First-principles data

crystal & space group & theory & remark & calculated E_gap [eV] & experiment \\
\hline
Cs3TeF8 & I-42m & DFT-HSE06 & - & 1.42 & - \\
Eu3Al2As4 & C2/c & r2SCAN+rVV10 & - & 0.00 & - \\
K4Mo5O15(SeO3)2·2H2O & C2 & DFT-r2SCAN & - & 3.14 & - \\
GaZrSbO6 & P42nm & DFT-r2SCAN & - & 3.32 & - \\
CuV6O15 & P1 & r2SCAN+U & - & 0.22 & - \\
SrB2S4 & I4/m & DFT-HSE06 & - & 3.80 & - \\
BiInS3 & P21/m & GW (G₀W₀@r2SCAN) & - & 2.07 & BiInS3 (Pnma): band gap = 1.3 eV (film, 500 nm, optical absorption) \\
C40 MoSi2 & - & GW (G₀W₀@HSE06) & - & 0.36 & - \\
Y4NBr3Cl2 & C2/m & r2SCAN+rVV10 & - & 0.00 & - \\
AgAlMo2O8 & C2/c & DFT-r2SCAN & - & 3.14 & - \\
Nd6N3S4Br & Pnma & DFT-HSE06 & 4f levels left out & 2.13 & - \\
YFe2CP & Cmcm & DFT-HSE06 & - & 0.00 & - \\
Na2GaTiCl6 & P1 & DFT-HSE06 & - & 2.38 & - \\
CsRhGe & P4/nmm & DFT-HSE06 & - & 0.00 & - \\
CuFeCr2O7 & P1 & r2SCAN+U & - & 0.39 & - \\
Ti8NiRh3 & P4/mmm & DFT-r2SCAN & - & 0.00 & - \\
Pd3PtCu6 & P21/m & DFT-r2SCAN & - & 0.00 & - \\
KFe(CO3)2 & R-3 & DFT-HSE06 & - & 3.55 & - \\
BaMn2O3 & Immm & GW (G₀W₀@r2SCAN) & - & 2.34 & - \\
Cu2Br3Cl & C2/m & DFT-HSE06 & - & 1.58 & - \\
K5Pa3Te8 & R-3m & r2SCAN+rVV10 & - & 0.27 & - \\
Ba8Y4CuW3O24 & I4/mmm & DFT-HSE06 & - & 2.35 & - \\
Ga2GeTe & I-42d & GW (G₀W₀@r2SCAN) & - & 1.18 & - \\
CaGaSi & P63/mmc & DFT-r2SCAN & - & 0.00 & CaGaSi (phase not stated): band gap = 0 eV (a metal, no gap) \\